Calculated properties

HSE06 hybrid DFT predicts that Na2CrF4 in P21/c, no. 14 has a cell volume per atom of 13.0 Å3/atom. When Na2CrF4 (P21/c) is measured, the volume is 12.92 Å³/atom (diffraction). r2SCAN meta-GGA gives Ta2Fe3Ge in P63/mmc a cell volume per atom of 13.6 Å3/atom. HSE06 hybrid DFT gives murdochite-type Mg6MnO8 a cell volume per atom of 9.7 Å3/atom. r2SCAN meta-GGA predicts that ZrAg20Au15 in Pmm2, no. 25 has a cell volume per atom of 17.5 Å3/atom. r2SCAN+rVV10 gives In2BiSb in I-42d, no. 122 a cell volume per atom of 36.2 Å3/atom. r2SCAN+rVV10 predicts that Zn3As2 in P42/nmc, no. 137 has a cell volume per atom of 20.0 Å3/atom. When it is measured, the volume is 20.33 Å³/atom (diffraction). r2SCAN+rVV10 predicts that MgHgCd2Te4 in I-42m has a cell volume per atom of 34.3 Å3/atom. r2SCAN+rVV10 gives Ba3Rh(CN)3 in P63/m, no. 176 a cell volume per atom of 21.3 Å3/atom. r2SCAN+rVV10 gives Cu2ZnGeTeSe3 in Cm, no. 8 a cell volume per atom of 22.8 Å3/atom. r2SCAN meta-GGA predicts that LiSnF5 in C2/c, no. 15 has a cell volume per atom of 14.2 Å3/atom. r2SCAN meta-GGA predicts that Ge32Se31S in Pm-3m, no. 221 has a cell volume per atom of 22.1 Å3/atom. OFR2 predicts that Fe4Co in I4/mmm has a cell volume per atom of 11.1 Å3/atom. r2SCAN meta-GGA gives Zr5Ge2 in C2/c, no. 15 a cell volume per atom of 21.1 Å3/atom. r2SCAN+rVV10 predicts that Mg3Hg12WSe16 in I-43m, no. 217 has a cell volume per atom of 28.6 Å3/atom. r2SCAN meta-GGA gives ZnCo3Fe8O16 in P-4m2 a cell volume per atom of 10.6 Å3/atom. r2SCAN+rVV10 predicts that RbTlZrSe3 in P21/m, no. 11 has a cell volume per atom of 29.3 Å3/atom.